Simulation summary

We ran MACE-MPA-0 (machine-learned potential) on ordered NbSe0.75S1.25 (space group Cm) (remark: doubtful: it includes the strain energy of another functional's geometry) and found that its formation energy from the elements is -0.92 eV/atom. When ordered Cd4.5Zn6.5AlO12 (space group P3) (far pair) is calculated with LDA (remark: doubtful: it includes the strain energy of another functional's geometry), the pair binding energy (negative = bound) is 1.072 eV. We ran PBEsol+DMFT on RbMnCl2Br (space group I4/mcm) and found that its maximum long-time d-shell magnetic moment in the paramagnetic phase is 4.837 μ_B and its max. d-shell μ_inst is 4.853 μ_B. When Mg4Ni2PdCu (space group C2/m) is calculated with HSE12, the density of electronic states g(E) within roughly 0.4 eV on either side of the Fermi level is 0.335 states/eV per atom. When ZrGa2 (space group Cmmm) is calculated with PBEsol, the mean atomic volume is 17.3 Å3/atom. Measurements on it find a volume of 17.69 Å³/atom (diffraction). We ran PBEsol on SnSi2Ge3 (space group C2/m) and found that its mean atomic volume is 23.6 Å3/atom. We ran MACE-MPA-0 (machine-learned potential) on the (100) surface of YRh2Sn (space group I4/mmm) (8.9 Å film) (remark: doubtful) and found that its surface energy γ is 1.00 J/m². We ran r²SCAN+D3(BJ) on ordered BiSbSe0.5Te2.5 (space group C2/m) and found that its lattice constant a is 7.435 Å, its length of lattice vector b is 4.290 Å and its unit-cell edge length c is 20.76 Å. When Sc_Zr in Zr2WTiTe8 (space group P-1) (1 in 6) is calculated with HSE06 (remark: doubtful: it includes the strain energy of another functional's geometry), the substitutional energy is -0.44 eV. We ran r2SCAN on Fe_Ta in M'-type yttrium tantalate (1 in 4) and found that its substitutional energy is 7.74 eV. When Cd_Ga in Zn2GaNO2 (space group Cmc21) (1 in 6) is calculated with PBEsol, the net spin magnetization integrated over the cell is 1 μ_B and the highest spin moment of any atom is 0.252 μ_B. When neutral Na_Pd in NaLuPd6O8 (space group Pm-3) (32-atom cell, from the pure elements) is calculated with r2SCAN, the formation energy is -1.40 eV. We ran HSE06 on K3MgZn2As3O12 (space group C2) and found that its calculated energy gap is 5.30 eV. When neutral V_B in LaIr4B4 (space group P42/n) (36-atom cell) is calculated with r2SCAN, the mean radial displacement of the defect's first coordination shell (positive outward) is 0.014 Å and the largest atomic shift in the host crystal is 0.231 Å. When the (11-20) surface of ordered Cd0.5Zn0.5Se (space group R3m) (10.3 Å film) is calculated with PBEsol, the VBM depth below vacuum is 5.66 eV. We ran PBEsol on the (010) surface of K2PdS2 (space group Cmc21) (11.5 Å film) and found that its VBM depth below vacuum is 3.10 eV. We ran PBEsol on the (110) surface of PdNi2Zn3 (space group P4/mmm) (7.8 Å film) and found that its surface energy γ is 1.82 J/m². We ran r2SCAN on Br_Se in pyrite-type MgSe2 (space group Pa-3) (1 in 16) and found that its substitutional energy is 0.00 eV. We ran r²SCAN+D4 on the (010) surface of Ba2SiO4 (barium orthosilicate) (space group P21/m) (14.2 Å film) and found that its EA is 1.24 eV. When neutral V_Fe in Ti4FeZn (space group P4/mmm) (24-atom cell) is calculated with r2SCAN, the mean radial displacement of the defect's first coordination shell (positive outward) is -0.029 Å and the largest atomic shift in the host crystal is 0.063 Å. When the (010) surface of double perovskite Ca2FeReO6 (5.5 Å film) is calculated with r2SCAN (remark: doubtful), the EA is 4.04 eV. When Sn_Sb (8-fold site) in CaZn2Sb2 (space group Amm2) (1 in 12) is calculated with SevenNet-0 (machine-learned potential) (remark: doubtful: it relaxed to a cell whose proportions differ from the given one's by over 8%), the substitutional energy is 0.51 eV. When ZrCo4P2 (space group P42/mnm) is calculated with HSE06, the density of electronic states g(E) within roughly 0.4 eV on either side of the Fermi level is 0.203 states/eV per atom, the spin polarisation near the Fermi level is 18.81 % and the highest spin moment of any atom is 1.698 μ_B. We ran LDA on the (11-20) surface of ordered Mg0.25Cd0.75Se0.25Te0.75 (space group P3m1) (11.3 Å film) and found that its VBM depth below vacuum is 5.59 eV.